crystal  space group  method  volume per atom [Å³/atom]  observed
R8 silicon  R-3  DFT-PBE  18  Si (Fd-3m): volume = 20.02 Å³/atom (300 K, diffraction)
orthorhombic GeSi3C4  Pmm2  r2SCAN+rVV10  11  -